formula & symmetry & case & theory & remark & result & experimental value \\
\hline
orthorhombic GeSiO4 & Pmmm, orthorhombic & with the lattice vectors of SnSiO4 & GGA-PBE & - & mean nearest-neighbour distance 1.918 Å; average nearest-neighbor distance at the 6-coordinate Ge site 1.981 Å & - \\
InAlPAs & R3m & - & r²SCAN & - & harmonic average of the effective mass of holes over crystal directions 0.209 m_e & - \\
trigonal LiV3Se6 & P-3m1, trigonal & - & GGA-PBE & - & net spin moment 0.1 μ_B/atom & - \\
MgSnS2 & - & sheet, uniaxial ε = +4% along the shortest lattice translation & GLLB-SC & doubtful & harmonic average of the effective mass of holes over crystal directions 1.531 m_e & - \\
trigonal ScTaInC & P3m1, trigonal & P3m1 ordered phase, 17% dissimilar pairs & LAK & - & mean density of states in a window of roughly ±0.4 eV centred on EF 0.299 states/eV per atom & - \\
orthorhombic BaPbZr2O6 & Pmm2, orthorhombic & (010)-plane biaxial strain: +3% & GGA-PBE & - & V/N 16 Å³ per atom & - \\
orthorhombic TiWO5 & Amm2, orthorhombic & (010)-plane biaxial strain: +2.4% & vdW-DF & doubtful & mean density of states in a window of roughly ±0.2 eV centred on EF 0.091 states/eV per atom & - \\
rhombohedral In5P3AsSb & R3m, rhombohedral & - & PET-OMAD-S (machine-learned potential) & - & G_VRH 25.05 GPa; isotropic Young's modulus in the Voigt–Reuss–Hill (VRH) scheme 65.25 GPa; Poisson's ratio νH in the Hill approximation 0.302; Vickers hardness (empirical model) 3.782 GPa; longitudinal sound velocity vl (polycrystalline) 4.128 km/s; transverse acoustic velocity vT in polycrystalline form 2.197 km/s & - \\
chalcopyrite silver aluminum selenide & I-42d, tetragonal & (110)-plane biaxial strain: +1.5% & WC & - & theoretical band gap 0.9 eV & unstrained AgAlSe2 (I-42d): band gap = 2.55 eV \\
cubic CuCoNi2 & F-43m, cubic & - & GGA-PBEsol & - & mean density of states in a window of roughly ±0.2 eV centred on EF 1.076 states/eV per atom; avg. Fermi velocity vF 1.883 10⁵ m/s; spin polarisation near the Fermi level -66.80 %; max. atomic spin moment ms 1.666 Bohr magnetons & - \\
Lu2ScAlO6 & P-6m2 & - & HSE & - & theoretical band gap 4.9 eV & - \\
rhombohedral ZrPd4AuZn2 & R-3m, rhombohedral & - & r²SCAN & - & mean density of states in a window of roughly ±0.2 eV centred on EF 0.515 states/eV per atom & - \\